{"compound": "Th3Ni3Sb4", "space_group": "I-43d", "method": "r2SCAN+rVV10", "calculated density [g/cc]": 10.28, "energy relative to competing phases [meV/atom]": -190, "cohesive energy [eV atom⁻¹]": 5.53}
{"compound": "Na2Ba3Sc2O5Se2", "space_group": "I4/mmm, No. 139", "method": "r²SCAN", "calculated density [g/cc]": 4.89, "energy relative to competing phases [meV/atom]": 34, "cohesive energy [eV atom⁻¹]": 5.36}
{"compound": "Na3BaAcO4", "space_group": "P1, No. 1", "method": "r²SCAN", "calculated density [g/cc]": 5.14, "cohesive energy [eV atom⁻¹]": 4.51}
{"compound": "CePd2Ga3", "space_group": "P6/mmm, No. 191", "method": "r²SCAN", "calculated density [g/cc]": 8.67, "energy relative to competing phases [meV/atom]": 13, "total DOS at the Fermi energy [per eV per atom]": 0.53}
{"compound": "Ti2InN MAX phase", "method": "r2SCAN+rVV10", "calculated density [g/cc]": 6.58, "energy relative to competing phases [meV/atom]": -62, "cohesive energy [eV atom⁻¹]": 5.58, "total DOS at the Fermi energy [per eV per atom]": 0.53, "observed": "density = 6.54 g/cm³ (hexagonal, X-ray density)"}
{"compound": "B4 magnesium monosulfide", "method": "r²SCAN", "calculated density [g/cc]": 2.06, "energy relative to competing phases [meV/atom]": 22, "cohesive energy [eV atom⁻¹]": 3.99, "observed": "MgS (Fm-3m): cohesive energy = 4.04 eV per atom (with the zero-point energy taken out); MgS (cubic, Fm-3m): density = 2.68 g/cm³ (theoretical density)"}
{"compound": "ZrCu2As2", "space_group": "Cmcm, No. 63", "method": "r²SCAN", "calculated density [g/cc]": 7.76, "energy relative to competing phases [meV/atom]": 30, "cohesive energy [eV atom⁻¹]": 4.39, "total DOS at the Fermi energy [per eV per atom]": 0.28}
{"compound": "La2YRh2", "space_group": "R-3, No. 148", "method": "r2SCAN+rVV10", "calculated density [g/cc]": 7.57, "energy relative to competing phases [meV/atom]": 11, "cohesive energy [eV atom⁻¹]": 5.58, "total DOS at the Fermi energy [per eV per atom]": 0.70}
{"compound": "CaAlSi", "space_group": "P63/mmc", "method": "r²SCAN", "calculated density [g/cc]": 2.38, "energy relative to competing phases [meV/atom]": -6, "cohesive energy [eV atom⁻¹]": 3.90, "total DOS at the Fermi energy [per eV per atom]": 0.43}
{"compound": "yttrium tribromide (YBr3)", "space_group": "R-3, No. 148", "method": "r2SCAN+D4", "calculated density [g/cc]": 3.87, "energy relative to competing phases [meV/atom]": -251, "observed": "density = 3.95 g/cm³ (FeCl3 type)"}
{"compound": "Bi2MoO6", "space_group": "I-42m, No. 121", "method": "r2SCAN+U", "calculated density [g/cc]": 7.19, "observed": "Bi2MoO6 (γ''): density = 7.85 g/cm³ (X-ray density, X-ray diffraction)"}
{"compound": "rhombohedral YOF", "space_group": "R-3m", "method": "r²SCAN", "calculated density [g/cc]": 5.23, "energy relative to competing phases [meV/atom]": -27, "cohesive energy [eV atom⁻¹]": 6.81, "observed": "density = 5.23 g/cm³ (rhombohedral, powder, X-ray density, X-ray diffraction)"}
{"compound": "Th7Pt3", "space_group": "P63mc, No. 186", "method": "r2SCAN+rVV10", "calculated density [g/cc]": 13.17, "energy relative to competing phases [meV/atom]": -6, "cohesive energy [eV atom⁻¹]": 7.11, "total DOS at the Fermi energy [per eV per atom]": 1.09}
{"compound": "LaPtP", "space_group": "I41md, No. 109", "method": "r2SCAN+rVV10", "calculated density [g/cc]": 9.62, "cohesive energy [eV atom⁻¹]": 6.17, "total DOS at the Fermi energy [per eV per atom]": 0.41}
{"compound": "MgVIr2", "space_group": "Fm-3m, No. 225", "method": "GGA-PBEsol", "calculated density [g/cc]": 13.72, "total DOS at the Fermi energy [per eV per atom]": 1.29}
{"compound": "K2Th5Si12", "space_group": "Immm, No. 71", "method": "GGA-PBE", "calculated density [g/cc]": 6.10, "energy relative to competing phases [meV/atom]": 36, "cohesive energy [eV atom⁻¹]": 5.09, "total DOS at the Fermi energy [per eV per atom]": 0.52}
{"compound": "LaRhSb", "space_group": "F-43m, No. 216", "method": "r²SCAN", "calculated density [g/cc]": 7.82, "energy relative to competing phases [meV/atom]": 130, "cohesive energy [eV atom⁻¹]": 4.94, "total DOS at the Fermi energy [per eV per atom]": 1.74}
{"compound": "B2 CoBe", "method": "r²SCAN", "calculated density [g/cc]": 6.62, "energy relative to competing phases [meV/atom]": 4, "cohesive energy [eV atom⁻¹]": 4.44, "total DOS at the Fermi energy [per eV per atom]": 0.85, "observed": "density = 6.307 g/cm³ (X-ray density)"}
{"compound": "Y2O2ICl", "space_group": "P4mm, No. 99", "method": "r2SCAN+rVV10", "calculated density [g/cc]": 5.02, "energy relative to competing phases [meV/atom]": 24, "cohesive energy [eV atom⁻¹]": 6.11}
{"compound": "Rb4SnO4", "space_group": "P-1, No. 2", "method": "r²SCAN", "calculated density [g/cc]": 4.29, "energy relative to competing phases [meV/atom]": -77, "cohesive energy [eV atom⁻¹]": 3.58}
{"compound": "Sr3SnS", "space_group": "R-3c", "method": "r²SCAN", "calculated density [g/cc]": 3.87, "cohesive energy [eV atom⁻¹]": 3.67}
{"compound": "Li2CdSiS4", "space_group": "I-42m, No. 121", "method": "r2SCAN+rVV10", "calculated density [g/cc]": 2.91, "energy relative to competing phases [meV/atom]": 9, "cohesive energy [eV atom⁻¹]": 3.84, "observed": "Li2CdSiS4 (orthorhombic, Pmn21): density = 2.88 g/cm³ (X-ray density)"}
{"compound": "Rb2CF6", "space_group": "P-4, No. 81", "method": "r²SCAN", "calculated density [g/cc]": 3.02, "energy relative to competing phases [meV/atom]": 42, "cohesive energy [eV atom⁻¹]": 3.95}
{"compound": "YTcSi", "space_group": "P4/nmm, No. 129", "system": "NM calculation", "method": "r²SCAN", "calculated density [g/cc]": 6.23, "cohesive energy [eV atom⁻¹]": 5.63, "total DOS at the Fermi energy [per eV per atom]": 0.977}